ScTaIn$_{2}$As$_{2}$ (F222), ε$_{biax}$ = +2.25% in the (001) plane
functional: SevenNet-l3i5 (machine-learned potential)
volume: 20.2 Å³ per atom

Li$_{2}$NaPb (Fm$\bar{3}$m)
functional: DFT-PBEsol
remark: without LO-TO splitting
top optical phonon: 277 cm⁻¹

NbW$_{2}$Mo$_{3}$ (C2/m), ε$_{biax}$ = +0.8% in the (010) plane
functional: rev-vdW-DF2
density of states within about 0.2 eV of the Fermi level: 0.471 states/eV per atom

In4P2AsSb (P-4m2), +1.5% biaxial strain in the (001) plane
functional: DFT-PBEsol
remark: without LO-TO splitting
top optical phonon: 294 cm⁻¹

Pt$_{2}$Si$_{3}$C$_{3}$Sn$_{2}$ (P3m1)
functional: rVV10
energy of formation: 0.10 eV per atom

Ni$_{3}$Sn$_{2}$Bi$_{2}$ (Cm), uniaxially strained by +3% along [100], zero transverse strain
functional: DFT-PBEsol
mean distance to the nearest neighbour: 2.644 Å
shortest distance from Ni to its first shell of neighbours: 2.551 Å
longest distance from Ni to its first shell of neighbours: 2.953 Å

CsPbBr$_{2}$Cl (P4/mmm), ε$_{biax}$ = +0.8% in the (100) plane
functional: PBEsol0
calculated smallest direct gap: 3.220 eV
experiment: unstrained CsPbBr2Cl (alloy, Pnma): band gap 2.59 eV

Ta$_{2}$NbCo$_{9}$ (P4/mmm), +0.75% [110] uniaxial strain
functional: DFT-PBE
calculated band gap: 0.00 eV

GdNa₃Br₆ (R3, rhombohedral), +0.75% uniaxial strain along [0001]
functional: DFT-PBE
lattice constant a: 7.446 Å
lattice constant c: 20.35 Å
density: 3.598 g/cm³
mean distance to the nearest neighbour: 2.887 Å
shortest distance from Br to its first shell of neighbours: 2.842 Å
longest distance from Br to its first shell of neighbours: 3.119 Å

ordered Mg$_{0.5}$Zn$_{0.5}$O (Cm)
functional: r2SCAN+rVV10
mean electron mass: 0.29 electron masses

InScO3 (C2/m), +1% biaxial strain in the (010) plane
functional: DFT-PBE
mean electron mass: 0.41 electron masses

LiOH (R3m)
functional: GW (G₀W₀@PBE)
calculated smallest direct gap: 7.850 eV

ordered In$_{0.5}$Al$_{0.5}$N (R3m), +0.8% [0001] uniaxial strain
functional: PBE+D3
mean electron mass: 0.11 electron masses

CdZnSSe (Pmm2), +0.75% biaxial strain in the (100) plane
functional: DFT-PBEsol
lowest optical phonon at the zone centre (negative if imaginary): 59.81 cm⁻¹

ordered Sn$_{0.25}$Ge$_{0.75}$ (P6$_{3}$mc), ε$_{biax}$ = +1% in the (0001) plane
functional: DFT-r2SCAN
remark: without LO-TO splitting
top optical phonon: 259 cm⁻¹

Sn$_{2}$PbSeTe$_{2}$ (P3m1)
functional: DFT-PBEsol
energy of formation: -0.37 eV per atom

TiTaNb2N4 (P3m1)
functional: DFT-PBEsol
density: 9.610 g/cm³
mean distance to the nearest neighbour: 2.164 Å
lattice constant a: 2.946 Å
lattice constant c: 10.82 Å
mean distance from the Ti site to its 6 nearest neighbours: 2.144 Å

Cs3LaBr6 (Fm-3m), on the lattice of Cs3YBr6
functional: DFT-PBEsol
remark: doubtful
hole mass (harmonic mean over directions): 2.229 m_e

ZrGe3O8 (P2/m)
functional: DFT-PBEsol
energy of formation: -2.16 eV per atom

ordered Zr$_{0.75}$Ti$_{0.25}$S$_{2}$ (Pmm2)
functional: DFT-PBE
hole mass (harmonic mean over directions): 0.388 m_e

K$_{4}$PbTe$_{3}$ (I4/mcm), same cell size and shape as Tl$_{4}$PbTe$_{3}$
functional: PBE0
calculated smallest direct gap: 1.967 eV

TaNb$_{2}$C$_{3}$ (P$\bar{3}$m1)
functional: PET-OMAD-S (machine-learned potential)
elastic constant C44: 179.1 GPa
Poisson's ratio (Hill average): 0.286
longitudinal speed of sound in a polycrystal: 6.804 km/s
transverse speed of sound in a polycrystal: 3.725 km/s
elastic Debye temperature: 556.0 K

ordered Hf$_{0.2}$Ti$_{0.8}$N (R$\bar{3}$m)
functional: PET-OMAD-S (machine-learned potential)
energy of formation: -1.94 eV per atom

K$_{2}$PbCuCl$_{6}$ (Fm$\bar{3}$m)
functional: revPBE
remark: doubtful
density of states within about 0.2 eV of the Fermi level: 0.239 states/eV per atom

In$_{5}$Sb$_{4}$Bi (R3m), +1.5% [0001] uniaxial strain
functional: PET-OMAD-S+D3(BJ) (machine-learned potential)
volume: 34.2 Å³ per atom

MoSeTe, sheet
functional: DFT-HSE06
calculated band gap: 1.62 eV

PbZrO$_{3}$ (Amm2), ε$_{biax}$ = +0.8% in the (001) plane
functional: DFT-PBEsol
calculated band gap: 2.58 eV

PdCr2RuP4 (P-3m1), -1.2% biaxial strain in the (0001) plane
functional: MACE-MPA-0 (machine-learned potential)
volume: 13.0 Å³ per atom

W$_{2}$MoTe$_{2}$SSe$_{3}$, sheet, in-plane strain: +1.5%, biaxial
functional: DFT-PBE
mean distance to the nearest neighbour: 2.554 Å
height between the outermost atoms: 3.854 Å
shortest distance from Se to its first shell of neighbours: 2.548 Å
longest distance from Se to its first shell of neighbours: 2.571 Å

hexagonal-diamond Ge (P6$_{3}$/mmc)
functional: DFT-HSE06
calculated band gap: 0.30 eV

rock-salt InSb (Fm$\bar{3}$m)
functional: DFT-r2SCAN
volume: 28.2 Å³ per atom
experiment: InSb (F-43m): volume 34.12 Å³/atom (diffraction)

Nb
functional: GFN1-xTB (tight binding)
volume: 19.1 Å³ per atom
experiment: volume 17.98 Å³/atom (diffraction)